Within rev-vdW-DF2, the (001) Au2PdTi surface (space group Pmmn, No. 59) (film thickness 9.9 Å) (remark: doubtful: it includes the strain energy of another functional's geometry) is found to have a specific surface energy of 1.56 J/m2.
ZnPtZr (space group P-62m, No. 189) was studied in PBEsol, where its average DOS within approximately ±0.4 eV of the Fermi level equals 0.618 states/eV per atom, its Hill-averaged shear modulus G_H equals 51.64 GPa, its isotropic Young's modulus in the Voigt–Reuss–Hill (VRH) scheme equals 140.1 GPa, its stiffness matrix element C11 equals 248.7 GPa, its stiffness matrix element C12 equals 129.3 GPa and its stiffness matrix element C13 equals 143.5 GPa.
Within LDA, the (100) surface of NpRh2Ge2 (space group I4/mmm) (4.0 Å film) is found to have a magnetic moment of 0.73 μB per atom.
Within HSE06, the (10-10) AuPd2Ba surface (space group R-3m, No. 166) (film thickness 6.7 Å) is found to have a computed E_gap of 0.00 eV.
A neutral Cr vacancy in CrPd2Au (space group P4/mmm) (32-atom cell, from the pure elements) was studied in PBEsol, where its formation energy equals 1.08 eV.
Pd substituting for Si in HfSiO4 (space group I41/amd) (1 in 8) was studied in PBEsol, where its computed largest energy gap near the Fermi level equals 3.260 eV and its computed E_gap (HOMO-LUMO) equals 1.208 eV. In the lab, undoped HfSiO4 (amorphous) shows a band gap of 6.0 eV.
the (111) vacancy-ordered double perovskite HfRb2Cl6 surface (space group Fm-3m, No. 225) (film thickness 5.8 Å) was studied in r2SCAN, where its conduction band minimum below the vacuum level equals 2.53 eV.
Within optPBE-vdW, Ge_Cu (site 2 of 2) in Cu3BaO4 (space group Cmmm, No. 65) (substitution level 1/12) (remark: doubtful: it includes the strain energy of another functional's geometry) is found to have a substitution energy of -1.05 eV.
Ir_Mg in MgC2 (space group P4_2/mnm, No. 136) (substitution level 1/16) was studied in HSE06, where its computed largest energy gap near the Fermi level equals 2.675 eV, its computed E_gap (HOMO-LUMO) equals 2.675 eV and its net spin magnetisation per cell equals 1 Bohr magnetons.
the (11-20) CuO2Br surface (space group R-3m, No. 166) (film thickness 7.9 Å) was studied in r2SCAN (remark: doubtful), where its vacuum work function equals 5.93 eV.
Within LDA, Cd substituting for Ga (site 1 of 3) in Ca2Au3InGa4 (space group P-4m2) (5% Cd) is found to have an average DOS within approximately ±0.4 eV of the Fermi level of 0.429 states/eV per atom.
Within SevenNet-0 (machine-learned potential), MoW4Al (space group C2/m) is found to have a bulk modulus of 276 GPa.
Within r2SCAN, Sb substituting for P (site 2 of 4) in Ga3Al4P4As3 (space group R3m) (1 in 12) is found to have a lattice parameter a of 3.949 Å, a cell length c of 67.75 Å, a mean dopant–neighbour distance over the 4 closest atoms of 2.592 Å and a change in average atomic volume of 1.687 %.
Al_Sn (6-fold site) in Sn2Ni3 (space group C2/m, No. 12) (substitution level 1/12) was studied in r2SCAN, where its substitution energy equals -0.63 eV.
WMoCa2O8 (space group P2/c, No. 13) was studied in HSE06, where its computed E_gap equals 4.97 eV.
Within PBEsol, Li substituting for Zn (site 1 of 3) in Cd3Zn3S5Se (space group P1) (1 in 6) is found to have a substitution energy of 0.04 eV.
the (100) Ag8Y3 surface (space group C2/m, No. 12) (film thickness 9.1 Å) was studied in r2SCAN, where its vacuum work function equals 3.68 eV.
Within SevenNet-0 (machine-learned potential), Ir_Ru in hexagonal close-packed Ru (substitution level 1/36) is found to have a substitution energy of -0.05 eV.
FeMnAs (space group F-43m, No. 216) was studied in r2SCAN (remark: doubtful), where its average DOS within approximately ±0.2 eV of the Fermi level equals 0.811 states/eV per atom, its avg. Fermi velocity v_F equals 1.313 10⁵ m/s, its degree of spin polarisation around E_F equals 95.08 %, its stiffness matrix element C11 equals 37.28 GPa, its stiffness matrix element C12 equals -23.40 GPa and its stiffness matrix element C44 equals 64.52 GPa.
Cd4MgO5 (space group I4/m, No. 87) was studied in PBEsol, where its mean atomic volume equals 12.4 Å^3/atom.
The (110) surface of In3Te (space group P4/mmm) (5.6 Å film) was studied in PBEsol, where its average DOS within approximately ±0.2 eV of the Fermi level equals 0.521 states/eV per atom.
Within HSE06, the (110) In2AuPd surface (space group Fm-3m, No. 225) (film thickness 4.7 Å) (remark: doubtful: it includes the strain energy of another functional's geometry) is found to have a specific surface energy of 0.60 J/m2.
Within PET-OMAD-S (machine-learned potential), Si substituting for C in Lu3TlC (space group Pm-3m) (1 in 8) is found to have a substitution energy of 1.87 eV.
the (10-10) RhKTe2 surface (space group P-3m1, No. 164) (film thickness 7.1 Å) was studied in r2SCAN+D3(BJ), where its specific surface energy equals 0.64 J/m2.
Within MACE-MPA-0 (machine-learned potential), the (110) surface of MgMnRhPt (space group F-43m) (6.5 Å film) is found to have a specific surface energy of 1.47 J/m2.
Within HSE06, Ga2In3N5 (space group Cm, No. 8) is found to have a computed largest energy gap near the Fermi level of 1.022 eV and a computed E_gap (HOMO-LUMO) of 1.022 eV.
Hg2Ag4SiGeSe4Te4 (space group C2, No. 5) was studied in HSE06, where its enthalpy of formation equals -0.27 eV per atom.
Within r2SCAN, neutral V_Ba in Ir2CaBaN2 (space group P-4m2, No. 115) (24 atoms per supercell, pure elements as reference) (remark: doubtful) is found to have a formation energy of 4.41 eV.
Ni4Cu4Ru (space group I4/mmm, No. 139) was studied in r2SCAN, where its magnetic moment equals 0.49 μB per atom.
In2S3 (space group P1, No. 1) was studied in HSE06+D3(BJ), where its computed largest energy gap near the Fermi level equals 1.844 eV and its computed E_gap (HOMO-LUMO) equals 1.844 eV. As measured, In2S3 (I41/amd) has a band gap of 2.12 eV (powder, optical characterisation).
α-FeBiO3 was studied in HSEsol, where its computed largest energy gap near the Fermi level equals 3.393 eV, its computed E_gap (HOMO-LUMO) equals 3.393 eV and its highest spin moment of any atom equals 4.037 Bohr magnetons. Experiment gives it an ordered moment of 4.11 μB (rhombohedrally distorted perovskite, single crystal, for Fe).
Within r2SCAN+D3(BJ)-ATM, the (10-10) AlLa6Te2 surface (space group P-62m, No. 189) (film thickness 7.5 Å) is found to have a specific surface energy of 0.84 J/m2.